DFT results

Task: estimate the DFT (LDA) result for Ge4SnS3Te2 [I4mm] (remark: doubtful: the gap is so narrow that the bands may be crossed or inverted).
Answer: calculated band gap 0.04 eV

Q: What does DFT-PBE give for BaNiO3-type BaTiS3 (+1% axial strain in the [1-100] direction)?
A: The average lateral strain is -0.235 %.

Q: What does SCAN give for PbAl2ZrO6 [P4/mmm]?
A: The electron effective mass is 0.72 m_0.

Task: estimate the DFT-PBEsol result for Sc2InGaSe6 [R3] (+1% (0001) biaxial strain).
Answer: average volume per atom 23.8 Å^3/atom

Task: estimate the DFT-PBEsol result for Cs3Bi2Br9 perovskite (+4.5% axial strain in the [1-100] direction).
Answer: a-axis lattice constant 8.162 Å, c-axis length 9.681 Å, ρ 4.696 g/cm³, mean distance to the closest neighbouring atom 3.022 Å, minimum first-shell coordination distance d_min of Cs 3.824 Å and average lateral strain -1.150 %
As measured, unstrained Cs3Bi2Br9 (P-3m1) has a = 7.98, c = 9.87 Å (powder X-ray diffraction) and a density of 4.65 g/cm³.

Q: What does DFT-PBEsol give for MgZn5S6 [R3]?
A: The calculated minimum direct band gap is 2.271 eV.

Q: What does DFT-PBE give for CuFeF4 [Cmmm]?
A: The magnetic moment per atom is 0.83 μB per atom.

Q: What does PBE+D3(BJ) give for InAlSe2 [Cm] (+2% uniaxial strain along [100], other dimensions held)?
A: The mean distance to the closest neighbouring atom is 2.581 Å, the minimum first-shell coordination distance d_min of In is 2.678 Å and the maximum first-shell In–neighbour separation r_max is 2.801 Å.

Task: estimate the r²SCAN+rVV10 result for TiSiC2 [P3m1] (+0.75% (0001) biaxial strain).
Answer: average volume per atom 11.7 Å^3/atom

Task: estimate the LAK result for Ni3Al [P-6m2].
Answer: magnetic moment per atom 0.43 μB per atom
In the lab, Ni3Al (L12, Pm-3m) shows a saturation moment per atom of 0.0575 μB.

Task: estimate the DFT-PBE result for CoPtNi2Al4 [I4/mmm] (-1% (001) biaxial strain).
Answer: magnetic moment per atom 0.12 μB per atom

Q: What does PET-MAD-S 1.6 (machine-learned potential) give for Ta4Nb3C7 [R-3m]?
A: The bulk modulus is 234 GPa.